Formula  Symmetry  Theory  Remark  Result  experimental value
rutile ZnF2  P42/mnm  HSEsol  the highest of several in any direction  longitudinal optical phonon frequency at the Γ point 514 cm-1  -
Ba3Gd2P4S16  No. 60  RPBE  -  a-axis lattice constant 19.968 Å; unit-cell edge length b 10.686 Å; c lattice constant 13.140 Å  a = 19.127, b = 10.28, c = 12.648 Å (293 K, diffraction, on the paper's own axes)
hcp erbium  -  rVV10  4f moments left out  total magnetic moment per atom 0.00 μB per atom  saturation moment per atom = 9.1 μB (0 K)
lithium nitrate  No. 167  optB86b-vdW  -  a-axis lattice constant 4.700 Å; c lattice constant 14.975 Å  a = 4.692, c = 15.22 Å